Calculated properties

InGaN₂ in No. 156, -1.5% axial strain in the [11̄00] direction by HSE06@PBE => calculated band gap 1.30 eV [observed: In0.5Ga0.5N (alloy, wurtzite, P63mc): band gap 1.75 eV (film, 295 K, optical absorption)]
rutile GeO₂ by HSE06@PBE => calculated band gap 3.31 eV [observed: band gap 4.6 eV (rutile)]